Simulation summary

Q: What does SCAN give for rhombohedral Be2Cd3Se2Te3 in R3m?
A: The hole mass (harmonic mean over directions) is 0.287 m_e.

Q: What does HSE06 give for rhombohedral Au3NbS3Se in R3m (on the lattice of Ag3NbS3Se)?
A: The mean electron mass is 0.29 electron masses.

Q: What does BEEF-vdW give for 18R-SnSe2 in R-3m?
A: The volume is 29.7 Å³ per atom.
When SnSe2 (P-3m1) is measured, the volume is 25.74 Å³/atom (diffraction).

Q: What does r2SCAN+rVV10 give for orthorhombic Mo2NiCuAl4 in Amm2?
A: The energy of formation is -0.24 eV per atom.

Task: estimate the PET-MAD-S 1.6+D3(BJ) (machine-learned potential) result for trigonal In2Ga3Al3As8 in P3m1 (P3m1 order with 40% unlike pairs).
Answer: energy of formation -0.45 eV per atom

Q: What does PET-OMat-S (machine-learned potential) give for rhombohedral Ga4AlN2As3 in R3m?
A: The energy of formation is -0.19 eV per atom.

Task: estimate the PET-OMat-S (machine-learned potential) result for rhombohedral Hg5Zn2Te7 in R-3m (remark: without LO-TO splitting).
Answer: top optical phonon 110 cm⁻¹

Q: What does PBEsol give for tetragonal BaPbAl4S8 in P422 (+1.5% biaxial strain in the (100) plane)?
A: The energy relative to the unstrained cell is 2.860 meV/atom and the mean in-plane stress, positive in tension is 1.337 GPa.

Task: estimate the PBEsol result for orthorhombic MgB4 in Pnma (-1.2% biaxial strain in the (100) plane).
Answer: volume 8.7 Å³ per atom
In the lab, unstrained MgB4 (Pnma) shows a volume of 9.04 Å³/atom (diffraction).

Task: estimate the PET-MAD-S 1.6 (machine-learned potential) result for trigonal Ga3NSb2 in P3m1.
Answer: volume 22.9 Å³ per atom

Q: What does PET-OMAD-S (machine-learned potential) give for BaRuN3 in Cmcm?
A: The lowest optical phonon at the zone centre (negative if imaginary) is -68.61 cm⁻¹.

Q: What does r2SCAN give for orthorhombic Li2CuTaSe2S2 in Fmm2?
A: The energy of formation is -1.02 eV per atom.

Q: What does LDA give for trigonal Ca2H3Br in P-3m1 (+1.6% uniaxial strain along [0001], other dimensions held)?
A: The energy relative to the unstrained cell is 0.690 meV/atom and the uniaxial stress, positive in tension is 1.510 GPa.

Task: estimate the HSE06 result for tetragonal K2ZnSnSe4 in I-42m (on the lattice of Tl2ZnSnSe4).
Answer: calculated band gap 2.86 eV

Q: What does HSE06 give for hexagonal LaCuPb in P6_3mc (+0.75% biaxial strain in the (10-10) plane)?
A: The density of states within about 0.2 eV of the Fermi level is 0.144 states/eV per atom, the energy relative to the unstrained cell is 0.991 meV/atom and the mean in-plane stress, positive in tension is 0.824 GPa.

Task: estimate the PBEsol result for monoclinic BaAl4O7 in C2/c (+2.4% uniaxial strain along [001]).
Answer: mean electron mass 0.41 electron masses